First-principles data

We ran DFT-PBEsol on In2AlPAs2 [Cm] and found that its volume is 25.3 Å3/atom. We ran hybrid DFT (HSE06) on RbInAsH [P3m1] and found that its volume is 26.5 Å3/atom. When W5MoAl2 [P-4m2] is calculated with mBEEF, the volume is 14.9 Å3/atom. When InSbGeTe4 [R3m] (+2% biaxial strain in the (0001) plane) is calculated with DFT (LDA), the volume is 29.0 Å3/atom. When RbKAg2Te2 [P-3m1] is calculated with B1WC, the volume is 32.1 Å3/atom. When SbTeS [C2/m] is calculated with DFT-PBEsol, the volume is 30.3 Å3/atom. When C1 O3 Sr1 [R3m] (-1.5% biaxial strain in the (11-20) plane) is calculated with DFT-PBEsol, the volume is 12.4 Å3/atom. Experimentally, unstrained C1 O3 Sr1 (Pnma) has a volume of 12.84 Å³/atom (diffraction). We ran r²SCAN0 on Mg2 Si1 [Fm-3m] and found that its volume is 20.9 Å3/atom. In the lab, it shows a volume of 21.34 Å³/atom (diffraction). When Cs2FeCdC6N6 [Fm-3m] (at 8 GPa) is calculated with LAK, the volume is 17.6 Å3/atom. When ZrIrCoAl [F-43m] is calculated with BEEF-vdW, the volume is 15.3 Å3/atom. When Ag3 Al2 Ga1 O6 [C2/m] is calculated with vdW-DF2, the volume is 12.7 Å3/atom. We ran DFT-PBEsol on B2 Ta1 [I41/amd] and found that its volume is 9.0 Å3/atom. When B2 Ta1 (P6/mmm) is measured, the volume is 8.81 Å³/atom (diffraction).